Simulation summary

According to PW91, BaCaTi2O6 [Pm] (at 4 GPa) has a cell volume per atom of 12 Å³/atom.
According to DFT-PBE, Co3Ge2Ni2Si3 [Cmmm, #65] has a magnetization M of 0.1 Bohr magnetons per atom.
At the DFT (r2SCAN) level, HfGeO4 (hafnium germanate) [P-4m2, #115] shows an electron band mass of 0.29 mₑ.
At the PBE0@PBE level, chalcopyrite magnesium silicon nitride [I-42d, #122] shows a computed smallest direct gap of 5.613 eV. Measurements on MgSiN2 (Pna21) find a smallest direct gap of 6.35 eV (film, optical transmittance).
According to DFT-PBE, AgRu [Cmmm, #65] has an average DOS within approximately ±0.2 eV of the Fermi level of 1.209 states/eV per atom, a mean magnitude of the group velocity on the Fermi surface of 3.953 10⁵ m/s, a spin polarisation near the Fermi level of 6.32 % and a maximum spin magnetic moment on a single atom of 0.668 Bohr magnetons.
At the DFT (r2SCAN) level, AlCoF7Tl2 [Imma, #74] shows a magnetization M of 0.0 Bohr magnetons per atom.
At the r2SCAN+rVV10 level, C2HfSi [P63mc, #186] shows an electron band mass of 0.53 mₑ.
At the MACE-MPA-0 (machine-learned potential) level, rock-salt scandium monosulfide [Fm-3m, #225] (+1% (001) biaxial strain) shows a min. optical phonon freq. at Γ (imag. as negative) of 258.3 1/cm.